RbNaCdSe₂ [I4̄m2], with the lattice vectors of RbNaCdS₂
functional: DFT-HSE06
computed energy gap: 2.11 eV

NiAu3 [P4/mmm]
functional: rev-vdW-DF2
computed energy gap: 0.00 eV

Hg2Mg2S3Se [Pmm2]
functional: DFT-r2SCAN
computed energy gap: 1.25 eV

NaK₂Rb₂F₅ [C2/m]
functional: DFT-HSE06
computed energy gap: 7.92 eV

MgHg₂Te₃ [Imm2], external pressure of 2 GPa
functional: OFR2
computed energy gap: 0.56 eV

Rb₂NaRhI₄Br₂ [C2/m]
functional: DFT-r2SCAN
computed energy gap: 1.58 eV

Sr₂HfO₄ [Pbam]
functional: mBJ
computed energy gap: 5.48 eV

face-centered cubic Pd, +2.4% strain applied along the [110] axis
functional: DFT-r2SCAN
computed energy gap: 0.00 eV
observed: unstrained Pd (Fm-3m): band gap = 0 eV (a metal, no gap)

SrPbSO6 [P312]
functional: SCAN0
computed energy gap: 4.00 eV

CuPd₂Sn [Fm3̄m]
functional: HISS+SOC
computed energy gap: 0.00 eV

MgYPd4 [F-43m]
functional: mBEEF
computed energy gap: 0.00 eV

LaSc₂In₂N₅ [Imm2], with the lattice vectors of YSc₂In₂N₅
functional: HISS+SOC
computed energy gap: 2.24 eV

HfSi₅C₆ [R3], (0001) biaxial strain, ε = +3%
functional: DFT-HSE06
computed energy gap: 2.06 eV

ScAgIn [Amm2]
functional: DFT-HSE06
computed energy gap: 0.00 eV

stannite Cu₂CdSnSe₄
functional: r2SCAN+D3(BJ)+SOC
computed energy gap: 0.00 eV
observed: band gap = 0.96 eV

SrCaPt₂Ga [Imm2], (010) biaxial strain, ε = -1.5%
functional: optB88-vdW
computed energy gap: 0.00 eV